Simulation summary

(100) Cl2 I1 Li3 surface (space group I4/mmm, tetragonal), 7.8 Å thick / LAK / CBM depth below vacuum: 1.70 eV
NaSnP (space group P63mc), (11-20) surface, 3.9 Å film / PBEsol / CBM depth below vacuum: 2.75 eV
HgZnSSe (space group R3m), (11-20) surface, 4.1 Å film / HSE06@PBE / CBM depth below vacuum: 3.69 eV
(010) Bi1 I1 Se1 surface (space group Pnma, orthorhombic), 6.3 Å thick / PBEsol / CBM depth below vacuum: 4.10 eV; vs expt.: Bi1 I1 Se1 (Pnma): electron affinity = 4.1 eV (film, UPS ionisation energy minus the measured optical gap)
Cd2ZnS3 (space group P3m1), (11-20) surface, 8.1 Å film / PBE+D3(BJ) / CBM depth below vacuum: 4.18 eV
(001) rock-salt RbCl surface (space group Fm$\bar{3}$m, cubic), 16.3 Å thick / PBEsol / CBM depth below vacuum: 1.26 eV; vs expt.: RbCl (Fm-3m): electron affinity = 0.5 eV (film, photoelectric yield with synchrotron radiation)
In1 Li1 S2, thin film exposing the (11$\bar{2}$0) face, ca. 8 Å thick, in the ordered crystal's own setting, outermost S sites occupied by Te / PBE+D3(BJ) / CBM depth below vacuum: 3.86 eV
(001) Ca1 O4 W1 surface (space group I4$_{1}$/a, tetragonal), 8.6 Å thick / PBE / CBM depth below vacuum: 3.64 eV
(100) ordered In$_{0.5}$Ga$_{0.5}$P surface (space group Pmn2$_{1}$, orthorhombic), 8.1 Å thick / HSE06@PBE / CBM depth below vacuum: 3.47 eV
Mo1 Te2, two-dimensional (2D) nanosheet / HSE06 / CBM depth below vacuum: 3.49 eV
(100) tetragonal SrHfO$_{3}$ surface, 5.7 Å thick / PBEsol / CBM depth below vacuum: 1.68 eV
(100) O4 Ta1 Y1 surface (space group I$\bar{4}$m2, tetragonal), 8.0 Å thick / MS2 / CBM depth below vacuum: 2.97 eV
(11$\bar{2}$0) Pb4 Sn1 Te5 surface (space group R$\bar{3}$m, rhombohedral), 9.1 Å thick / PBEsol / CBM depth below vacuum: 3.97 eV
S1 Se1 W1 (space group R3m, rhombohedral), two-dimensional (2D) nanosheet, 1 monolayer / PBE+D3(BJ) (remark: doubtful) / CBM depth below vacuum: 3.24 eV
(010) ordered Ge$_{0.5}$Si$_{0.5}$O$_{2}$ surface (space group Cmmm, orthorhombic), 6.1 Å thick / PBEsol / CBM depth below vacuum: 5.50 eV
(11$\bar{2}$0) ordered In$_{0.5}$Ga$_{0.5}$N surface (space group P3m1, trigonal), 8.4 Å thick / PBEsol / CBM depth below vacuum: 4.70 eV